Calculated properties

Crystal; Symmetry; System; Theory; Remark; Calculated smallest valence-to-conduction band gap at the same k-point [eV]; experiment
ordered Si₀.₅Ge₀.₅(0001) surface; R-3m; 12.9 Å film, hydrogen-capped; LDA; -; 0.877; -
AgAlO2; P63/mmc; -; GGA-PBEsol; -; 2.597; -
ordered Mg₀.₅Hg₀.₅Se₀.₅Te₀.₅(11-20) surface; R3m; 6.7 Å film; HSE06@PBE; -; 2.150; -
Bi2Te3; R-3m; sheet, 1 layer; HSE06@PBE; -; 1.838; bulk Bi2Te3 (R-3m): smallest direct gap 0.18 eV
SnBiSbTe₄; R-3m; ultrathin sheet, 2 layers; HSE06; -; 0.726; -
Cd2SSe; R3m; (11-20) surface, 6.4 Å film; HSE06@PBE; -; 2.375; -
Cs₂TiBrICl₄(100) surface; I4mm; 14.8 Å film; B3LYP; -; 2.749; -
rock-salt SrO; Fm-3m; -; GGA-PBEsol; -; 3.321; smallest direct gap 5.79 eV (NaCl type, single crystal, 2 K, direct gap at X point)
half-Heusler HfPtGe(110) surface; -; 10.8 Å film; HSE06; -; 0.496; -
Na₃AlGeSe(010) surface; Ima2; 13.8 Å film; PBEsol+D3(BJ); -; 0.767; -
scandium indium aluminum nitride (ScInAlN₃); P3m1; -; PW91; -; 2.253; -
wurtzite InN; P63mc; -; HSEsol; -; 0.507; band gap 0.7 eV (photoluminescence)
sodium platinum hydride (Na₂PtH₆); Fm-3m; (110) slab, 5.1 Å film; HSE06@PBE; -; 5.268; -
4H-SnS₂; -; ultrathin sheet, 1 layer; PBE0@PBE; -; 3.385; bulk SnS2 (CdI2 type (C6), P-3m1): smallest direct gap 2.88 eV (direct transition, optical absorption)
WSTe; R3m; sheet, 1 layer; PBE+D3(BJ); -; 1.674; -
cubic CdS(110) surface; F-43m; 10.5 Å film; LDA; -; 1.337; bulk CdS (β, zincblende, F-43m): band gap 2.5 eV
sodium carbide (NaC); I4₁/acd; (110) slab, 4.7 Å film; AM05; doubtful; 4.117; -
MoSeS; P-3m1; ultrathin sheet, 2 layers; HSE06@PBE; -; 2.238; -
ordered AlP₀.₅As₀.₅(11-20) surface; P3m1; 7.9 Å film; HSE06; -; 2.514; -
Ge₃N₄; -; (0001) thin film, about 8 Å thick, with Sb for the outermost N; r²SCAN; -; 0.890; -
KF; Fm-3m; (001) surface, 10.6 Å film; HSE06@PBE; -; 7.162; bulk KF (rock salt, Fm-3m): band gap 10.8 eV (mostly low-temperature values)
calcium lead iodide (CaPb₃I₈); P-3m1; ultrathin sheet, 1 layer; PBE+D3(BJ); -; 3.187; -
gold oxide (Au₂O₃); Fdd2; (010) slab, 6.4 Å film; GGA-PBEsol; doubtful: the gap is so narrow that the bands may be crossed or inverted; 0.160; -
ordered W₀.₅Mo₀.₅Se₁.₅Te₀.₅; Pmn2₁; ultrathin sheet, 2 layers; HSE06@PBE; -; 1.437; -